Computed values

Formula & Symmetry & experiment & Theory & Atomic volume [Å^3/atom] \\
\hline
Mg2Co3Ge & P63/mmc & - & r²SCAN & 14 \\
Sc₂Ta₂Ni₂Pt₃ & I4/mmm, #139 & - & r²SCAN & 16 \\
Bi₄GeTe₄ & P3̄m1, #164 & - & r2SCAN+D4 & 33 \\
Zn7In5N8 & P3m1 & - & r2SCANh & 16 \\
Ti₁₅S₁₆ & Cm, #8 & - & r²SCAN & 15 \\
Li8TlPb2BiO12 & P2 & - & r²SCAN & 11 \\
NaMgN & P4/nmm & - & r²SCAN & 14 \\
Cs₂MgGeTe₂S₂ & P4̄2₁m, #113 & - & HSEsol & 33 \\
W₇Mo₄Tc₂Pb & P4/nmm, #129 & - & r2SCAN+rVV10 & 16 \\
Ta₄Si₂Te₅S₃ & P1, #1 & - & r2SCAN+rVV10 & 23 \\
α-quartz SiO2 & P3221 & volume 13.03 Å³/atom (diffraction) & r2SCAN+U & 13 \\
KLa₆O₉ & R3̄m, #166 & - & r²SCAN & 19 \\